PBE+D3 gives a neutral K-on-Rb antisite in RbKH2 (R-3m) (28-atom cell) a calculated largest energy gap near the Fermi level of 3.121 eV and a calculated energy of the lowest unoccupied state relative to the highest occupied state of 3.121 eV.

In experiments on undoped S2W (2H, P63/mmc), the band gap is 1.4 eV (bulk, indirect). PBE+D3(BJ) predicts that a molybdenum-on-tungsten substitution in tungstenite (S2W) (P63/mmc, No. 194) (1-in-8 doping, with +2.4% equibiaxial strain parallel to (0001)) has a calculated largest energy gap near the Fermi level of 0.685 eV and a calculated energy of the lowest unoccupied state relative to the highest occupied state of 0.685 eV.

HSE06@PBE predicts that orthorhombic Ga2InN3 (Cmc21, No. 36) has a calculated largest energy gap near the Fermi level of 1.995 eV and a calculated energy of the lowest unoccupied state relative to the highest occupied state of 1.995 eV.

AM05 predicts that a gold-on-tin substitution in orthorhombic BaO6SnZr2 (Pmm2, No. 25) (site fraction 1/4) has a calculated largest energy gap near the Fermi level of 2.035 eV and a calculated energy of the lowest unoccupied state relative to the highest occupied state of 0.168 eV.

DFT-HSE06 predicts that CdZnO2 (P3m1) has a calculated largest energy gap near the Fermi level of 1.269 eV and a calculated energy of the lowest unoccupied state relative to the highest occupied state of 1.269 eV.

Experimentally, undoped NiO (R-3m) has a band gap of 4.0 eV (powder, O K-edge x-ray emission and absorption). DFT-PBEsol gives an aluminum-on-nickel substitution in rhombohedral NiO (R-3m, No. 166) (site fraction 1/14) (remark: doubtful: the moment doesn't fit the electron count, so bands are partly filled on this k-mesh) a calculated largest energy gap near the Fermi level of 0.660 eV and a calculated energy of the lowest unoccupied state relative to the highest occupied state of 0.000 eV.

HSE06@PBE gives a neutral native oxygen interstitial in rhombohedral AlInMgO4 (R3m, No. 160) (28-atom supercell) a calculated largest energy gap near the Fermi level of 3.926 eV and a calculated energy of the lowest unoccupied state relative to the highest occupied state of 3.926 eV.

PBE+D3(BJ) predicts that 2H-MoS2 (with +2% equibiaxial strain applied parallel to (0001)) has a calculated largest energy gap near the Fermi level of 0.683 eV and a calculated energy of the lowest unoccupied state relative to the highest occupied state of 0.683 eV.

As measured, undoped ZnO (P63mc) has a band gap of 3.3 eV (298 K). HSE06@PBE predicts that Mg substituting for Zn in wurtzite ZnO (P63mc) (1 in 18) has a calculated largest energy gap near the Fermi level of 2.702 eV and a calculated energy of the lowest unoccupied state relative to the highest occupied state of 2.702 eV.

In the lab, AlF3 (R-3c) shows a band gap of 11.0 eV (approximate value). DFT-PBE predicts that ReO3-type AlF3 has a calculated largest energy gap near the Fermi level of 7.326 eV and a calculated energy of the lowest unoccupied state relative to the highest occupied state of 7.326 eV.

vdW-DF-cx gives a zinc-on-gallium substitution (site 2 of 2) in tetragonal Ga2GeMgN4 (I-4, No. 82) (site fraction 1/10) (remark: doubtful: a missing or small moment may come from starting with too little spin, or none) a calculated largest energy gap near the Fermi level of 1.930 eV.

As measured, Cd0.5Zn0.5S0.5Se0.5 (wurtzite, P63mc) has a band gap of 2.43 eV (film, 300 K, optical transmission). HSE06@PBE predicts that trigonal CdSSeZn (P3m1, No. 156) has a calculated largest energy gap near the Fermi level of 1.540 eV and a calculated energy of the lowest unoccupied state relative to the highest occupied state of 1.540 eV.

As measured, Pb0.5Sr0.5TiO3 (alloy) has an optical gap of 3.55 eV (film). DFT-HSE06 predicts that Ta substituting for Ti in SrPbTi2O6 (P4mm) (25% Ta) has a calculated largest energy gap near the Fermi level of 2.887 eV and a calculated energy of the lowest unoccupied state relative to the highest occupied state of 0.000 eV.

HSE06@PBE predicts that a neutral hydrogen interstitial in cubic Li2S (48-atom supercell) has a calculated largest energy gap near the Fermi level of 1.958 eV, a calculated energy of the lowest unoccupied state relative to the highest occupied state of 1.958 eV and a total magnetization of the cell of 1 μ_B.

DFT (LDA) predicts that a 2D sheet of HfSSe has a calculated largest energy gap near the Fermi level of 0.504 eV and a calculated energy of the lowest unoccupied state relative to the highest occupied state of 0.504 eV.

DFT-PBEsol gives a neutral selenium antisite on the silicon site (site 2 of 2) in monoclinic BaHg2Se7Si2 (Pc, No. 7) (24-atom supercell) a calculated largest energy gap near the Fermi level of 0.827 eV and a calculated energy of the lowest unoccupied state relative to the highest occupied state of 0.827 eV.

DFT-PBE predicts that a neutral carbon antisite on the silicon site in rhombohedral C2SiTi (R3m, No. 160) (28-atom supercell) has a calculated largest energy gap near the Fermi level of 1.111 eV and a calculated energy of the lowest unoccupied state relative to the highest occupied state of 1.111 eV.

Measurements on unstrained O2Ti (rutile, P42/mnm) find a band gap of 3.05 eV (crystalline). DFT-HSE06 predicts that rutile O2Ti (P42/mnm, No. 136) (with -1.2% equibiaxial strain applied parallel to (001)) has a calculated largest energy gap near the Fermi level of 3.333 eV and a calculated energy of the lowest unoccupied state relative to the highest occupied state of 3.333 eV.

r2SCAN+D3(BJ)-ATM gives a neutral missing oxygen atom (site 3 of 8) in monoclinic HfO16Si4TiZr2 (C2, No. 5) (24-atom supercell) a calculated largest energy gap near the Fermi level of 1.329 eV and a calculated energy of the lowest unoccupied state relative to the highest occupied state of 1.163 eV.

Measurements on undoped HfSe2 (CdI2 type, P-3m1) find a band gap of 1.13 eV (indirect, optical absorption). DFT-PBE gives P substituting for Se in 1T-HfSe2 (P-3m1) (1 in 18) a calculated largest energy gap near the Fermi level of 0.276 eV and a calculated energy of the lowest unoccupied state relative to the highest occupied state of 0.000 eV.

DFT-PBEsol predicts that a tin-on-indium substitution (site 2 of 2) in rhombohedral AlIn2N5Sc2 (R3m, No. 160) (16.7% Sn-doped) has a calculated largest energy gap near the Fermi level of 0.920 eV and a calculated energy of the lowest unoccupied state relative to the highest occupied state of 0.000 eV.

PBE+D3(BJ) gives a neutral mercury antisite on the magnesium site in orthorhombic F4HgMg (Cmmm, No. 65) (biaxially strained by -0.8% in the (100) plane (tetragonal {110}), cell of 24 atoms) a calculated largest energy gap near the Fermi level of 1.688 eV and a calculated energy of the lowest unoccupied state relative to the highest occupied state of 1.688 eV.

Experimentally, As2S6SnTl2 (P-3) has a band gap of 1.68 eV (powder, diffuse reflectance). DFT-HSE06 predicts that erniggliite (As2S6SnTl2) has a calculated largest energy gap near the Fermi level of 1.855 eV and a calculated energy of the lowest unoccupied state relative to the highest occupied state of 1.855 eV.

Experimentally, undoped I2O6Zn (P21) has an optical gap of 3.9 eV (at room temperature, by optical absorption). HSE06@PBE predicts that a silicon-on-iodine substitution (site 1 of 2) in monoclinic I2O6Zn (P21, No. 4) (12.5% Si-doped) has a calculated largest energy gap near the Fermi level of 3.440 eV, a calculated energy of the lowest unoccupied state relative to the highest occupied state of 0.896 eV, a total magnetization of the cell of 1 μ_B and a maximum site-projected spin moment of 0.142 μ_B.

In experiments on O4TiZr (alloy, Pbcn), the band gap is 3.65 eV (diffuse reflectance at room temperature). PBE+U gives monoclinic O4TiZr (C2/m, No. 12) a calculated largest energy gap near the Fermi level of 3.069 eV and a calculated energy of the lowest unoccupied state relative to the highest occupied state of 3.069 eV.

DFT-PBEsol predicts that a neutral F interstitial in Li2TaNbO6 (R3) (40-atom cell) has a calculated largest energy gap near the Fermi level of 3.207 eV and a calculated energy of the lowest unoccupied state relative to the highest occupied state of 0.000 eV.

HSE06@PBE predicts that a neutral thallium antisite on the bismuth site in monoclinic BiF4Tl (P21, No. 4) (24-atom supercell) has a calculated largest energy gap near the Fermi level of 3.324 eV and a calculated energy of the lowest unoccupied state relative to the highest occupied state of 3.324 eV.

optB88-vdW predicts that Ti substituting for Ga (site 1 of 4) in InGa4AlP6 (P3m1) (1 in 12) has a calculated largest energy gap near the Fermi level of 0.456 eV and a calculated energy of the lowest unoccupied state relative to the highest occupied state of 0.000 eV.

DFT (LDA) gives monoclinic BiBrCdS2 (C2/m, No. 12) a calculated largest energy gap near the Fermi level of 1.574 eV and a calculated energy of the lowest unoccupied state relative to the highest occupied state of 1.574 eV.

In experiments on O2Si (P3221), the optical gap is 8.5 eV (the onset of absorption, not the exciton's peak, at 80 K, by optical absorption, on a single crystal). HSE06@PBE predicts that a neutral missing oxygen atom in cristobalite O2Si (P41212, No. 92) (24-atom supercell) has a calculated largest energy gap near the Fermi level of 7.048 eV and a calculated energy of the lowest unoccupied state relative to the highest occupied state of 7.048 eV.

DFT-PBE predicts that MgZnSiO4 (I212121) has a calculated largest energy gap near the Fermi level of 3.450 eV and a calculated energy of the lowest unoccupied state relative to the highest occupied state of 3.450 eV.

DFT-PBEsol gives a neutral Se-on-S antisite (site 2 of 3) in a sheet of SnSSe (27-atom cell) a calculated largest energy gap near the Fermi level of 0.845 eV and a calculated energy of the lowest unoccupied state relative to the highest occupied state of 0.845 eV.